Calculated properties

Li12As2BiP (Imm2), -1.2% uniaxial strain along [010] | DFT (r2SCAN) | average electron effective mass 0.29 m0
Co₅Ge₂Si₃ (No. 10) | DFT (PBEsol) | magnetic moment per atom 0.22 μB per atom
AlGaTe2 (Cm), -3% biaxial strain in the (001) plane | r²SCAN+D3(BJ) (remark: doubtful) | average electron effective mass 0.28 m0
RbKNb₂O₆ (No. 38) | SCAN0 | calculated energy gap 4.83 eV
C₁₄H₁₄N₄O₄ (No. 2), at 0.5 GPa | HSE06+D3 | lattice parameter a 4.635 Å | cell length b 8.629 Å | unit-cell edge length c 8.860 Å | ρ_calc 1.528 g cm⁻³ | mean nearest-neighbor separation 1.134 Å | shortest H nearest-neighbour distance 1.036 Å
Pb2Bi2S5 (P3m1), P3m1 order with 21% unlike pairs | SOGGA (remark: doubtful: it includes the strain energy of another functional's geometry) | formation energy from the elements -0.36 eV atom⁻¹
CdZn₃S₂Te₂ (No. 160) | B3LYP | calculated minimum vertical band gap 1.014 eV
AgInTe₂ (No. 33) | DFT (r2SCAN) | formation energy from the elements -0.37 eV atom⁻¹ [expt.: AgInTe2 (I-42d): formation enthalpy = -115 kJ/mol (at 298 K, by electromotive force measurements)]
Au3Sn (Fm-3m) | DFT (r2SCAN) | volume 19.5 Å3/atom
ScGaNb2O8 (P-1), +4.5% biaxial strain in the (010) plane | DFT (PBEsol) | volume 11.6 Å3/atom
AgCdF3 (Pm-3m) | DFT (PBEsol) | wavenumber of the lowest-lying optical phonon at the Brillouin zone centre (negative if imaginary) -127.6 cm⁻¹
Co₂IrAl₄ (No. 166) | optPBE-vdW | formation energy from the elements -0.61 eV atom⁻¹
Nb2S3Te, sheet, +0.8% uniaxial strain along a shortest lattice vector | hybrid DFT (HSE06) | DOS within ~0.2 eV of EF 0.393 states/eV per atom | energy relative to the unstrained structure 0.401 meV atom⁻¹ | 2D uniaxial stress σ (positive in tension) 0.662 N/m
spinel ZnGa2O4 (Fd-3m), -0.8% uniaxial strain along [001] | GLLB-SC | average electron effective mass 0.29 m0
CrGeAl₂ (No. 139), shear strain of +1.8% between the [100] and [001] directions | DFT (r2SCAN) | DOS within ~0.4 eV of EF 0.387 states/eV per atom | maximum local spin moment 2.605 μ_B
Nb₂AuAl₃ (No. 166) | hybrid DFT (HSE06) | formation energy from the elements -0.52 eV atom⁻¹
Ti₃Cr₂ (No. 166), in the unit cell of Ti₃Mo₂ | DFT (r2SCAN) | DOS within ~0.2 eV of EF 0.788 states/eV per atom
WMo3VC5 (Amm2) | LAK (remark: doubtful: it includes the strain energy of another functional's geometry) | formation energy from the elements -0.11 eV atom⁻¹
Nb₂MoReTe₈ (No. 156) | r²SCAN+rVV10 | DOS within ~0.4 eV of EF 0.406 states/eV per atom | DOS spin polarization near EF -4.39 % | maximum local spin moment 0.619 μ_B
MgCdSc3Ag (I4/mmm), +2% biaxial strain in the (110) plane | DFT (r2SCAN) | lattice parameter a 4.916 Å | unit-cell edge length c 21.81 Å | ρ_calc 4.786 g cm⁻³ | mean nearest-neighbor separation 3.026 Å | shortest Sc nearest-neighbour distance 2.977 Å | first-shell Sc bond distance (max.) 3.773 Å
Sn₂AlTaO₆ (No. 148) | rev-vdW-DF2 | directionally averaged hole effective mass (harmonic mean) 0.484 m0
hexagonal Gd₂O₃, shear strain of +1.8% between the [11-20] and [1-100] directions | PBEsol+SOC | maximum local spin moment 6.736 μ_B | maximum on-site orbital magnetic moment (absolute value) 0.016 μ_B
Ni₃Ga (No. 139), +1.5% [110] uniaxial strain | SOGGA11 | volume 12.4 Å3/atom
Cs2MgSnS4 (I-42m) | DFT (PBEsol) | wavenumber of the lowest-lying optical phonon at the Brillouin zone centre (negative if imaginary) 44.75 cm⁻¹ | mean clamped-ion dielectric constant 4.500 | orientationally averaged refractive index in the long-wavelength limit 2.121 | birefringence n∥ − n⊥ relative to the optic axis 0.140